{"compound": "CsBaNiGa", "space_group": "Cmcm", "method": "r²SCAN", "computed band gap Eg [eV]": 0.0}
{"compound": "PdAg3", "space_group": "Pm-3m, #221", "method": "r²SCAN", "ΔEf [eV atom⁻¹]": -0.1}
{"compound": "Lu2S2BrCl", "space_group": "Pmm2, #25", "method": "r2SCAN+D4", "crystal density [g cm⁻³]": 5.46, "ΔE vs. competing phases [meV per atom]": 1}
{"compound": "Na3AlP2", "space_group": "Ibam, #72", "method": "DD-r2SCANH", "computed band gap Eg [eV]": 2.7}
{"compound": "Pb2ZrSn4F16", "space_group": "C2/c, #15", "method": "HSE", "computed band gap Eg [eV]": 5.0}
{"compound": "KIrS2", "space_group": "R-3m, #166", "system": "temperature: 300", "method": "Boltzmann equation in r2SCAN", "Tr(κL)/3 at 300 K from DFT (r2SCAN) and the Boltzmann transport equation [W/(m K)]": 13.81}
{"compound": "In2Te3", "space_group": "R-3c, #167", "measured": "In2Te3 (F-43m): volume = 35.18 Å³/atom (diffraction)", "method": "r2SCAN+rVV10", "V/N [Å³ per atom]": 32}
{"compound": "SbAsTe3", "space_group": "P-3m1, #164", "method": "optB86b-vdW", "ΔEf [eV atom⁻¹]": 0.0}